Calculated properties

HSE06 run on cubic Hf3N4 (space group I-43d), Pd substituting for Hf, 1 in 12 finished: calculated widest gap near the Fermi level = 0.540 eV, calculated gap between filled and empty levels = 0.000 eV; vs measured: undoped Hf3N4 (I-43d): band gap = 2.05 eV (soft X-ray absorption and emission spectroscopy)
HSE12s+SOC run on Cu2CdSnS2Se2 (space group Fmm2) (remark: doubtful) finished: calculated widest gap near the Fermi level = 1.135 eV
HSE06 run on chromium sulfide chloride (space group Pmmn), neutral interstitial copper atom, 24-atom supercell finished: calculated widest gap near the Fermi level = 1.108 eV, calculated gap between filled and empty levels = 0.000 eV, net spin moment of the cell = 25 μB, largest spin moment on one atom = 3.249 μB
HSE12 run on ordered In0.4Al0.6P0.4Sb0.6 (space group Cm) finished: calculated widest gap near the Fermi level = 0.643 eV, calculated gap between filled and empty levels = 0.643 eV
r2SCAN-L run on SrSn2Te3 (space group C2/m), substitutional antimony impurity at the tellurium site (site 1 of 2), 1 out of 15 (remark: doubtful: the cells may differ in a second way, such as a distortion that only some of them made, so their differences needn't come from the stated change) finished: calculated widest gap near the Fermi level = 0.909 eV, calculated gap between filled and empty levels = 0.000 eV
GW (G0W0@r2SCAN) run on GaAl5As5Sb (space group Pm), neutral vacant arsenic site (site 4 of 5), 48-atom supercell finished: calculated widest gap near the Fermi level = 0.396 eV, calculated gap between filled and empty levels = 0.396 eV
DD-RSH-CAM run on ordered Rb0.4Na0.6Br (space group C2/m) finished: calculated widest gap near the Fermi level = 7.261 eV, calculated gap between filled and empty levels = 7.261 eV
HSE06 run on BaV3O8 (space group P21/m), La substituting for Ba, 1 in 4 (remark: doubtful) finished: calculated widest gap near the Fermi level = 1.954 eV